First-principles data

Calculations on Sn₂VS₆ in No. 164 (under uniaxial strain of -3% in the [112̄0] direction, other dimensions fixed) with LDA yield a net moment of 0.11 μB/atom. With PET-OMAD-S+D3(BJ) (machine-learned potential), we obtain for θ-aluminum oxide in No. 12 ((001) biaxial strain, ε = +3%) an energy relative to the unstrained cell of 19.28 meV/atom and a mean in-plane stress, positive in tension of 10.88 GPa. Calculations on SnZn2SeTe2 in Cm with r2SCAN yield a volume of 30.1 Å³/atom. With PBEsol, we obtain for In₅AgTe₈ in No. 5 (at a pressure of 3 GPa) a volume of 31.3 Å³/atom. Measurements on unstrained KLuS2 (R-3m) find a volume of 24.61 Å³/atom (301 K, diffraction). Calculations on KLuS2 in R-3m (-1.5% biaxial strain in the (10-10) plane) with PBEsol yield a volume of 23.4 Å³/atom. With WC, we obtain for Cu2AsBr in P3m1 (+3% uniaxial strain along [11-20]) a calculated band gap of 0.00 eV. Calculations on MoCrO₆ in No. 123 (using the WMoO₆ cell parameters) with PBEsol yield a net moment of 0.04 μB/atom. Calculations on Mg₂GeO₂S₂ in No. 8 with PBEsol yield a volume of 15.1 Å³/atom. Calculations on Mo2S3Se in P-3m1 with PBE+D3(BJ) yield an energy of formation of -0.93 eV/atom. With SevenNet-l3i5 (machine-learned potential), we obtain for Na2LiS3 in Amm2 an energy of formation of -0.86 eV/atom. With PBE, we obtain for BST50 in No. 123 (at a pressure of 6 GPa) a lattice constant a of 3.944 Å, a lattice constant c of 7.882 Å, a density of 5.644 g/cm³, a mean distance to the nearest neighbour of 2.122 Å, a shortest distance from Sr to its first shell of neighbours of 2.740 Å and a longest distance from Sr to its first shell of neighbours of 2.789 Å. Calculations on BiSbTe₃ in No. 8 with HSE06@PBE yield a calculated band gap of 0.59 eV. Calculations on AsB₃O₆ in No. 5 (uniaxial strain ∥ [001]: +2%) with r2SCAN yield a calculated band gap of 4.97 eV. With PBE, we obtain for CoSc₃Ge₃ in No. 62 an energy of formation of -0.75 eV/atom. Calculations on Nb₂Ta₂HfN₅ in No. 107 ((001) biaxial strain, ε = -0.75%) with PBEsol (remark: doubtful) yield a density of states within about 0.2 eV of the Fermi level of 0.341 states/eV per atom and an energy relative to the unstrained cell of 3.251 meV/atom. With r2SCAN+rVV10, we obtain for MoReS3Te in P3m1 a net moment of 0.12 μB/atom. Calculations on γ-germanium(IV) nitride with B3LYP yield a calculated band gap of 3.89 eV. Calculations on SbAgSn₂Bi₂ in No. 187 with PET-OMat-S (machine-learned potential) (remark: without LO-TO splitting) yield a top optical phonon of 107 cm-1. With WC, we obtain for Ni₆PtFe in No. 123 a density of states within about 0.2 eV of the Fermi level of 1.253 states/eV per atom, a spin polarisation near the Fermi level of -68.20 % and a largest spin moment on one atom of 2.950 μB. Calculations on InGa2AlP4 in R3m with GFN1-xTB (tight binding) yield a volume of 22.9 Å³/atom. Calculations on rutile germania with r2SCAN (remark: doubtful: it includes the strain energy of another functional's geometry) yield an energy relative to the P41212 structure of -99.89 meV/atom. With PBE, we obtain for TiMoCoAl in Pmmm a lattice constant a of 3.205 Å, a lattice constant b of 4.093 Å, a lattice constant c of 4.283 Å, a density of 6.788 g/cm³ and a mean distance to the nearest neighbour of 2.599 Å. With PBE, we obtain for GaSc3AlN5 in R3m a density of 4.739 g/cm³, a mean distance to the nearest neighbour of 2.178 Å, a lattice constant a of 3.120 Å, a lattice constant c of 37.62 Å and a mean distance from the Ga site to its 6 nearest neighbours of 2.166 Å. Calculations on CoMnBaAs₂ in No. 119 with LDA yield a density of states within about 0.2 eV of the Fermi level of 0.606 states/eV per atom and a largest spin moment on one atom of 0.000 μB.